Lu₆Al₂O [Fm3̄m]
functional: MACE-MPA-0 (machine-learned potential)
bulk elastic modulus: 72 GPa

C₄H₄Br₂HgN₂ [C2/c]
functional: HSE06+D3(BJ)
bulk elastic modulus: 14 GPa

Mg₂SbAs₃ [Cmc2₁]
functional: PET-OMat-S+D3(BJ) (machine-learned potential)
bulk elastic modulus: 48 GPa

La₂AgSi [Fm3̄m]
functional: r²SCAN
bulk elastic modulus: 61 GPa

MnAg₃ [I4/mmm]
functional: r²SCAN
remark: not the ground state
bulk elastic modulus: 100 GPa

COSe [R3m]
functional: r2SCAN+D3(BJ)
bulk elastic modulus: 7 GPa

CsCdIrCl6 [P312]
functional: GGA-PBEsol
bulk elastic modulus: 18 GPa

MgPd₆In [P4/mmm]
functional: HSE06
bulk elastic modulus: 141 GPa

IrRuNiSi₃ [Pm]
functional: MACE-MPA-0 (machine-learned potential)
bulk elastic modulus: 169 GPa

MoFeGa [I4mm]
functional: r²SCAN
remark: doubtful
bulk elastic modulus: 224 GPa

Ti₆SiGe₅ [C2]
functional: SevenNet-l3i5 (machine-learned potential)
bulk elastic modulus: 127 GPa

Zn2SbMn3O8 [R-3m]
functional: GGA-PBEsol
remark: not the ground state
bulk elastic modulus: 153 GPa

Mg₃CdWO₆ [R3m]
functional: PET-OMat-S (machine-learned potential)
bulk elastic modulus: 111 GPa

Co₄Pd₄Ni [I4/mmm]
functional: MACE-MPA-0 (machine-learned potential)
bulk elastic modulus: 174 GPa

kesterite Cu2ZnGeS4 [I-4]
functional: PET-MAD-S 1.6 (machine-learned potential)
bulk elastic modulus: 76 GPa

TaB₂ [R3̄m]
functional: PET-OMat-S (machine-learned potential)
bulk elastic modulus: 265 GPa
experiment: TaB2 (AlB2-type hexagonal, P6/mmm): bulk modulus = 336.3 GPa (powder, equation of state from high-pressure X-ray diffraction)

In4AlP2Sb3 [Imm2], on the lattice of In4AlAs2Sb3
functional: GGA-PBEsol
bulk elastic modulus: 43 GPa

CaTa2O6 [C2/m]
functional: MACE-MPA-0 (machine-learned potential)
bulk elastic modulus: 96 GPa

Pd₄Ag₂ZnGa [P4/mmm]
functional: r²SCAN
bulk elastic modulus: 146 GPa

Ti₂IrCo [R3̄m]
functional: GGA-PBEsol
bulk elastic modulus: 213 GPa

BiSbO4 [Cmc21]
functional: GGA-PBEsol
bulk elastic modulus: 104 GPa

Au2ZnIn3 [Pn-3m], on the lattice of Au2Al3Zn
functional: r²SCAN
bulk elastic modulus: 219 GPa

YB₂ [P6/mmm], in the NpB₂ lattice
functional: r²SCAN
bulk elastic modulus: 195 GPa

MgSbTe₂I [C2/m]
functional: PET-OMAD-S (machine-learned potential)
bulk elastic modulus: 23 GPa